G0W0 with spin-orbit coupling predicts that HgCd2Se3 (Imm2, #44) has a calculated band gap Eg of 0.8 eV.

HSE06 gives ZnBeTe2 (P-4m2, #115) a calculated band gap Eg of 2.5 eV.

HSE06 predicts that Ba3In2N4 (Pnna, #52) has a calculated band gap Eg of 2.1 eV.

DD-r2SCANH with spin-orbit coupling predicts that Ca3SnTe4 (P4/mmm, #123) has a calculated band gap Eg of 0.9 eV.

revTPSS predicts that Fe6CoSi (P4/mmm) has a calculated band gap Eg of 0.0 eV.

HSE06 gives Rb2TiTeO6 (Fm-3m, #225) a calculated band gap Eg of 2.7 eV.

DD-r2SCANH with spin-orbit coupling predicts that NiAs-type MgTe (P63/mmc, #194) has a calculated band gap Eg of 1.7 eV. Experimentally, MgTe (phase not stated) has a band gap of 3.49 eV.

HSE06 gives LiSrYS3 (C2/m, #12) a calculated band gap Eg of 2.6 eV.

r2SCANh gives BaSrFe4O8 (P-31m, #162) a calculated band gap Eg of 4.2 eV.

r²SCAN gives Cu3Au7 (C2/m) a calculated band gap Eg of 0.0 eV.

HSE06 predicts that Ba3SrNb2O9 (P63/m, #176) has a calculated band gap Eg of 5.3 eV.

HSE06 predicts that TlGaTe2 (I4/mcm, #140) has a calculated band gap Eg of 0.9 eV. Measurements on TlGaTe2 (I4/mcm) find a band gap of 0.84 eV (thermal gap from electrical transport).

DD-r2SCANH with spin-orbit coupling gives MgAl2GeN4 (Pmn21, #31) a calculated band gap Eg of 5.8 eV.

r²SCAN gives CaMgPt (Pnma, #62) a calculated band gap Eg of 0.0 eV.

an optimally tuned hybrid gives Li3AlH6 (R-3) a calculated band gap Eg of 6.1 eV.

r²SCAN gives MgCdSe2 (P-4m2, #115) a calculated band gap Eg of 2.0 eV.

HSE06 predicts that FeAsSe (P21/c, #14) has a calculated band gap Eg of 1.2 eV. Experimentally, it has a band gap of 0.6 eV (Arrhenius slope of resistivity).

HSE06 gives ZnInAlSe4 (I-4, #82) a calculated band gap Eg of 2.5 eV.

HSE06 gives Mg3In2S6 (R3, #146) a calculated band gap Eg of 2.7 eV.

HSE06 gives BaCeN2 (P63/mmc, #194) a calculated band gap Eg of 1.5 eV.

an optimally tuned hybrid with spin-orbit coupling gives SrSiTeO6 (P312, #149) a calculated band gap Eg of 6.7 eV.

r2SCAN+rVV10 gives K2AgRhCl6 (P-3m1, #164) a calculated band gap Eg of 1.6 eV.

HSE06 predicts that CdZnGe2As4 (I-4) has a calculated band gap Eg of 0.8 eV.

r²SCAN predicts that antiperovskite Sc3InC (Pm-3m) has a calculated band gap Eg of 0.0 eV.